Computed values

Formula	Space group	Case	lab value	Theory	Remark	Result
MgZnCdBeSe4	I-4	-	-	GW (G0W0@r2SCAN)	-	computed smallest direct gap 3.265 eV
PtNi3	R-3m	+4.5% shear, axes [1-100] and [0001]	-	r2SCAN	-	⟨d_NN⟩ 2.448 Å; minimum first-shell distance around Ni 2.401 Å; maximum first-shell bond length around nickel 2.674 Å
Sn2SiGe3	P3m1	-	-	r2SCAN	-	cell length a 4.199 Å; cell parameter along the c axis 10.32 Å; density 5.095 g/cc; ⟨d_NN⟩ 2.544 Å
Na2TiTeO6	R3	-	-	PBEsol	-	frequency of the lowest Γ-point optical mode (negative values denote imaginary frequencies) 156.0 1/cm
silver plumbite (Ag2PbO2)	C2/c	(010) plane strained biaxially by +2.4%	-	SCAN+rVV10	-	computed E_g 1.5 eV
PdSnSeS2	C2/m	-	-	LDA	doubtful: it includes the strain energy of another functional's geometry	formation enthalpy -0.4 eV per atom
Zr3TaNi2	Fmm2	-	-	EAM (force field)	-	frequency of the lowest Γ-point optical mode (negative values denote imaginary frequencies) 102.3 1/cm
CoCu2In	P4/mmm	with the lattice vectors of PdCu2In	-	PBEsol	-	magnetic moment 0.1 μB/atom
Ag2TeBr6	R-3	-	-	r2SCAN+D3(BJ)	doubtful	electron effective mass 2.47 m_e
Co4Zn	I4/m	-	-	LDA	-	mean density of states in a window of roughly ±0.2 eV centred on E_F 1.309 states/eV per atom; spin polarisation near the Fermi level -66.95 %; largest on-site spin moment 1.441 Bohr magnetons
tetragonal PTO	P4mm	+1% [100] uniaxial strain	unstrained PbTiO3 (P4mm): a = 3.904, c = 4.157 Å (295 K, experimental ambient value quoted from Joseph et al.)	r2SCAN	doubtful: two programs disagree under PBEsol	cell parameter along the c axis 4.425 Å; minimum first-shell distance around O 1.742 Å
magnesia (MgO)	P4_2/mnm	-1.5% [110] uniaxial strain	unstrained MgO (Fm-3m): volume = 9.33 Å³/atom (diffraction)	PET-OMAD-S (machine-learned potential)	-	average volume per atom 12 Å³/atom
Zr2N2O	C2/m	-	-	BEEF-vdW	-	average volume per atom 15 Å³/atom
Tl2PdHgCl6	C2/m	-	-	PBEsol0	-	computed E_g 3.6 eV
Al3SiCN3	Pm	-	-	SCAN+rVV10	-	average volume per atom 10 Å³/atom
BaClBr	Pnma	-	-	AM05	-	average volume per atom 34 Å³/atom
GaAl2PAs2	I-4m2	-2% [001] uniaxial strain	-	r2SCAN	-	strain energy 2.311 meV/atom; uniaxial tensile stress (negative in compression) -1.632 GPa
NbWTe4	Cm	-	-	LDA	-	average volume per atom 25 Å³/atom
LaAuZn2Ga	Imm2	-	-	PET-OMat-S (machine-learned potential)	-	formation enthalpy -0.5 eV per atom
AgCdInSe3	Cm	-	-	HSE06	-	computed E_g 0.8 eV
AgCu2Sn	P4mm	-	-	r2SCAN-L	-	average volume per atom 17 Å³/atom
TiNiRu5	P4/mmm	-	-	PBEsol	-	elastic stiffness constant C33 268.1 GPa; elastic stiffness constant C44 90.20 GPa; ν_VRH 0.383; v_L (polycrystal) 5.674 km/s; transverse sound velocity v_t of the polycrystalline aggregate 2.469 km/s; Debye characteristic temperature from elastic data 344.5 K
Cs2CaCd2S4	C2/m	+2.4% [100] uniaxial strain	-	HSE06	-	computed E_g 3.0 eV
CaY2SnO6	R3	-	-	PBEsol	-	average volume per atom 14 Å³/atom